compound; space group; system; experiment; theory; remark; result
Mo-Rh compound Mo3Rh5; Amm2; -; -; DFT-PBEsol; -; bulk modulus 300 GPa
ordered BaS0.5Se0.5; R-3m; under uniaxial strain of -2.4% in the [0001] direction, other dimensions fixed; -; N12-SX; -; calculated smallest direct gap 3.192 eV
V-Mo-Ru compound V3Mo2Ru; P4/mmm; -; -; optB88-vdW; -; formation energy -0.21 eV per atom
LaAl2Si2 (lanthanum aluminum silicide); P-3m1; +3% (0001) biaxial strain, out-of-plane dimension fixed; -; DFT (r2SCAN); -; "density of states within about 0.2 eV of the Fermi level 0.365 states/eV per atom; energy relative to the unstrained cell 18.79 meV/atom; mean in-plane stress, positive in tension 4.312 GPa"
Ge1 Si5; Imm2; -; -; DFT (r2SCAN); -; volume 20.5 Å³ per atom
Cu3Au-type Ni3In; -; uniaxial strain ε = +1.2% along [001]; unstrained Ni3In (P63/mmc): band gap = 0 eV (a metal, no gap); PBEsol+DMFT; -; calculated band gap 0.00 eV
silver nitrate; R3c; -; -; hybrid DFT (HSE06); -; calculated band gap 3.12 eV
4H-tin disulfide; -; -; SnS2 (CdI2 type, P-3m1): smallest direct gap = 2.88 eV (single crystal, forbidden direct transitions, optical absorption); AK13; -; calculated smallest direct gap 2.410 eV
NaCl-type chromium monocarbide; -; -; -; DFT (LDA); -; net magnetic moment 0.00 μB per atom
Au-In compound Au3In; P4/mmm; -; -; hybrid DFT (HSE06); -; "density of states within about 0.2 eV of the Fermi level 0.317 states/eV per atom; mean Fermi velocity 11.64 10⁵ m/s"
PbCu2O3 (lead copper oxide); Cmmm; -; -; hybrid DFT (HSE06); -; volume 13.7 Å³ per atom
W-Nb-Rh compound W5NbRh2; P-4m2; -; -; DFT-PBEsol; -; "density of states within about 0.2 eV of the Fermi level 1.192 states/eV per atom; shear modulus (Hill average) 121.2 GPa; Young's modulus (Hill average) 319.9 GPa; elastic constant C11 580.9 GPa; elastic constant C12 160.2 GPa; elastic constant C13 159.4 GPa"
cubic perovskite strontium metasilicate; -; -; -; DFT-PBEsol; without LO-TO splitting; highest zone-center phonon frequency 623 cm⁻¹
Hf-Cu-Al compound HfCuAl5; P4/mmm; -; -; PET-OMat-S (machine-learned potential); -; "shear modulus (Hill average) 47.55 GPa; Young's modulus (Hill average) 122.3 GPa; elastic constant C11 173.0 GPa; elastic constant C12 26.32 GPa; elastic constant C13 78.59 GPa; elastic constant C33 150.9 GPa"
O1 Sr1 Te1 Zn1; P6_3mc; (10-10) in-plane biaxial strain of +1.5%; -; DFT (r2SCAN); -; "lattice constant c 12.56 Å; density 5.149 g/cm³; mean distance to the nearest neighbour 2.234 Å; shortest distance from Sr to its first shell of neighbours 2.480 Å; longest distance from Sr to its first shell of neighbours 2.497 Å; strain normal to the (10-10) plane -1.031 %"
GaBiSe4 (gallium bismuth selenide); Cmmm; -; -; mTASK; -; density of states within about 0.2 eV of the Fermi level 0.703 states/eV per atom